Computed values

We ran HSE06 on perovskite RuYO3 ((010) in-plane biaxial strain of +0.8%) (remark: doubtful) and found that its calculated energy gap is 1.4 eV. In the lab, unstrained RuYO3 (Pnma) shows a band gap of 0.07 eV (temperature dependence of resistivity).

We ran r²SCAN+D4 on GaBaBO3F2 (P63/m) and found that its calculated energy gap is 6.1 eV.

We ran HSE06 on Mo5Sc (C2/m) ((001) in-plane biaxial strain of +1.5%) and found that its calculated energy gap is 0.0 eV.

When FeYO3 (R-3c) (with the lattice vectors of LaFeO3) is calculated with r2SCAN, the calculated energy gap is 0.4 eV. Measurements on unstrained FeYO3 (Pnma) find a band gap of 2.6 eV.

We ran LDA on ZnPt2ScBa (I-4m2) and found that its calculated energy gap is 0.0 eV.

When AuAg3CsRbAs2 (Cm) is calculated with HSE06, the calculated energy gap is 1.3 eV.

When Zr3N4 (R-3m) is calculated with DD-RSH-CAM, the calculated energy gap is 1.9 eV. Experiment gives Zr3N4 (cubic (c-Zr3N4), I-43d) a band gap of 1.6 eV.

When Pt3Pd3GeSi2 (P-6) is calculated with PBEsol, the calculated energy gap is 0.0 eV.

When ZrMgO3 (R-3) is calculated with r²SCANh, the calculated energy gap is 6.0 eV.

When GaNb4Si (I422) (with the lattice vectors of Zr4GaSi) is calculated with r2SCAN, the calculated energy gap is 0.0 eV.

We ran rev-vdW-DF2 on PdY (Cmcm) (with the lattice vectors of YNi) (remark: doubtful: it relaxed to a cell whose proportions differ from the given one's by over 8%) and found that its calculated energy gap is 0.0 eV.

When fluorite CaF2 is calculated with CAM-B3LYP, the calculated energy gap is 12.6 eV. Measurements on it find a band gap of 12.0 eV (fluorite).

We ran LDA on wurtzite ZnO (P63mc) (-0.75% biaxial strain in the (10-10) plane) and found that its calculated energy gap is 0.7 eV. When unstrained ZnO (P63mc) is measured, the band gap is 3.37 eV (powder, 10 K, photoluminescence).

We ran vdW-DF-cx on PtIr (Pmmn) and found that its calculated energy gap is 0.0 eV.

When TaLiNa2S4 (P-42m) (+2% uniaxial deformation along [100], cell otherwise fixed) is calculated with TPSSh, the calculated energy gap is 4.0 eV.

When InZn3Zr2 (Pmm2) is calculated with HSE12s, the calculated energy gap is 0.0 eV.

When Si7C (I-42m) (pressure: 5 GPa) is calculated with HSE06, the calculated energy gap is 0.9 eV.

We ran AM05 on In2BP3 (I-4m2) and found that its calculated energy gap is 0.2 eV.

We ran HSE06 on TlRb2NaF6 (R-3) ((0001) in-plane biaxial strain of -2.25%) and found that its calculated energy gap is 5.7 eV.

We ran r2SCAN on hexagonal GaTe (P63/mmc) and found that its calculated energy gap is 0.6 eV. In experiments on GaTe (P63/mmc), the smallest direct gap is 1.45 eV (film, optical transmission).

When GaCo3Sc2 (R-3m) (pressure: 2.5 GPa) is calculated with r²SCAN+SOC, the calculated energy gap is 0.0 eV.

When La3Rh2In3 (P-62m) is calculated with TM, the calculated energy gap is 0.0 eV.

We ran HSE06 on ordered SrBr0.75Cl1.25 (Pm) and found that its calculated energy gap is 6.2 eV.

We ran AM05 on Ta3N5 (Cmcm) (+2.25% biaxial strain in the (010) plane) and found that its calculated energy gap is 0.9 eV.

When Sr2Ca2Bi2S (I4/mmm) (-3% uniaxial strain along [001]) is calculated with HSE06, the calculated energy gap is 1.1 eV.

When ordered Sn0.5Si0.5HfO4 (Cmmm) (with the lattice vectors of SnGe2SiO8) is calculated with HISS+SOC, the calculated energy gap is 5.1 eV.

We ran PBEsol+DMFT on SnMn3Sc2 (C2/m) and found that its calculated energy gap is 0.0 eV.

When MgGa2Se2Te2 (C2) is calculated with HSE06, the calculated energy gap is 2.3 eV.

When InAg3Sr2 (Cm) (pressure: 2 GPa) is calculated with r²SCAN+SOC, the calculated energy gap is 0.0 eV.

When BaAgIn2Ge (Imm2) (on the lattice of BaMgIn2Ge) is calculated with HSE12s, the calculated energy gap is 0.0 eV.

We ran TASK on AlGaAsN (P3m1) and found that its calculated energy gap is 0.0 eV.

When PtNiMoTa (Pmmm) is calculated with HSE06, the calculated energy gap is 0.0 eV.